DFT results

Calculations on Mo5B6 (Cmmm) with DFT (PBEsol) yield a lattice constant a of 3.067 Å, a unit cell dimension b of 22.28 Å, a lattice constant c of 3.131 Å, a volumetric mass density of 8.452 g/cc, a mean NN distance of 2.039 Å and a shortest Mo nearest-neighbour distance of 2.280 Å.
Calculations on WC-type zirconium monosulfide with AM05 yield a cell volume per atom of 17.3 Å³ per atom. As measured, ZrS (P4/nmm) has a volume of 19.88 Å³/atom (diffraction).
Calculations on MnFeNi2 (Cmmm) ((100) in-plane biaxial strain of +2.4%) with MEAM (force field) yield an elastic strain energy of 12.35 meV/atom and a half-trace of the in-plane stress tensor (compression negative) of 6.902 GPa.
With MACE-MPA-0+D3(BJ) (machine-learned potential), we obtain for Ba3HfTi2O9 (Amm2) a formation enthalpy of -3.42 eV per atom.
With GW (G₀W₀@LDA), we obtain for InAlN2 (P3m1) (keeping the GaAlN2 lattice) a calculated band-gap energy of 2.86 eV. Experiment gives Al0.5In0.5N (alloy, wurtzite, P63mc) an optical gap of 2.56 eV (film, sputtered on sapphire, degenerate n-type 10^20-10^21 cm-3, Burstein-Moss shifted).
With hybrid DFT (HSE06), we obtain for β-mercury sulfide a calculated band-gap energy of 0.25 eV. Measurements on HgS (F-43m) find an optical gap of 0.54 eV (film, absorption edge from transmission and reflection).
Calculations on ilmenite NaSbO3 (R-3) (+0.5% biaxial strain in the (0001) plane) with DFT (PBEsol) (remark: without LO-TO splitting) yield a highest Γ-point phonon frequency of 635 cm-1.
Calculations on Pb2SnZrO6 (P4/mmm) with MACE-MPA-0 (machine-learned potential) yield a cell volume per atom of 14.4 Å³ per atom.
With SCAN, we obtain for pyrochlore-type lanthanum zirconate (-0.8% [001] uniaxial strain) an electron effective mass m* of 1.05 m0.
Calculations on Sn3S5Se (Cm) ([100]–[010] shear strain: +1.5%) with PBE+D3(BJ) yield a mean NN distance of 2.588 Å, a shortest Sn nearest-neighbour distance of 2.564 Å and a distance from tin to the furthest atom in its first coordination sphere of 2.701 Å.
With MACE-MPA-0 (machine-learned potential), we obtain for TaTiSi2 (R-3m) a min. optical phonon freq. at Γ (imag. as negative) of 159.5 cm-1.
Calculations on SiGe (P-6m2) with GW (G₀W₀@PBE) yield a calculated band-gap energy of 0.83 eV. Measurements on Si0.5Ge0.5 (alloy, amorphous) find an optical gap of 1.43 eV (film, hydrogenated a-Si,Ge:H, about 50 at.% Ge, magnetron sputtered, Tauc plot).